DFT results

compound  symmetry  case  functional  remark  net moment [μB/atom]  experiment
WMnFeAl  F-43m  (110) surface, 8.2 Å film  SOGGA  -  0.5  -
(1 1 0)-oriented Mn₂FePdNi₂ surface  P4mm  5.8 Å film  r²SCAN  -  2.2  -
(0 0 1)-oriented FeZn₂ surface  I4₁/amd  21.8 Å film  r²SCAN  -  0.9  -
(112̄0)-oriented Co₂AgAl₄ surface  R3̄m  4.2 Å film  GGA-PBEsol  -  0.3  -
TbAl₂Si₂  P3̄m1  -  GGA-PBEsol  -  1.2  -
(1 0 0)-oriented RhNiCu₂ surface  I4̄m2  3.6 Å film  LDA  -  0.1  -
(1 0 0)-oriented RhCo surface  I4₁/amd  7.2 Å film  LDA  -  1.0  -
Fe₄IrAl₅  -  slab cut parallel to the (110) plane, about 8 Å thick, with Zn for the outermost Al  HSE12  -  1.1  -
DyY₂PdIn₅  Amm2  -  r²SCAN  -  0.5  -
MoMnIrSi  F-43m  (110) surface, 4.2 Å film  r²SCAN  doubtful  0.5  -
(1 0 0)-oriented NbFeNi₂ surface  I4/mmm  7.2 Å film  GGA-PBEsol  -  0.4  -
(1 0 0)-oriented IrRh₂Co₄ surface  C2/m  12.7 Å film  HSE12s  -  1.6  -
VTaGe  P6̄2m  -  GGA-PBEsol  -  0.3  -
BaVS₃  C222₁  -  r2SCAN+D3(BJ)  -  0.2  -
(1 1 0)-oriented YNiF₅ surface  C2/c  10.1 Å film  LDA+U  not the ground state  0.3  -
Rh₅Co  P3̄m1  -  r²SCAN  -  0.5  -
(1 0 0)-oriented MnNi₂Cu surface  I4/mmm  5.4 Å film  HSE  -  1.5  -
cubic perovskite SrFeO3  Pm-3m  -  LDA+SOC  -  0.7  saturation moment per atom 0.7 μB (in a saturating field, 4 K, pulsed-field magnetization along [111])
Ti₂Cu₃Ga  P2/m  -  optB86b-vdW  -  0.3  -
Sc₂MnRh₃  Cmmm  -  r²SCAN  -  0.8  -
(1 0 0)-oriented AgCuF₃ surface  Pnma  11.1 Å film  GGA-PBEsol  doubtful  0.1  -
(0001)-oriented MnIr₂Al₄ surface  R3̄m  13.4 Å film  MVS  -  0.5  -
Ti3Au5  P4/mmm  (110) surface, 4.8 Å film  HSE  -  0.7  -
(1 1 0)-oriented rocksalt PuAs surface  -  12.2 Å film  r2SCAN+SOC  -  2.4  -
Fe4Co3  I4/mmm  (100) surface, 5.6 Å film  HSE  doubtful: the cells may be in different spin or electronic states, so their differences needn't come from the stated change  2.6  -
Ti₂VSe₆  C2/m  ultrathin sheet, 2 layers  mBEEF  -  0.2  -
GdCd₃  P6₃/mmc  -  r²SCAN  -  1.9  -
CrAlSe₃  Cmc2₁  ultrathin sheet, 1 layer  r²SCAN  -  0.6  -
LiSr2RuO6  I4/m  -  GGA-PBEsol  -  0.0  -
Fe₄Zn₃  -  slab cut parallel to the (001) plane, about 10 Å thick ({100} on the underlying cubic axes), with Ag for the outermost Zn  SCAN+rVV10  -  1.5  -
CoPt2Cu4  Immm  -  WC  -  0.3  -
HfTiCrIr  I4/mmm  -  r²SCAN  doubtful  0.2  -